First-principles data

formula & space group & case & method & average volume per atom [Å3/atom] & measured \\
\hline
vanadium(IV) carbide & P6₃/mmc, No. 194 & started as wurtzite & MS1 & 10.6 & VC (Fm-3m): volume 9.14 Å³/atom (diffraction) \\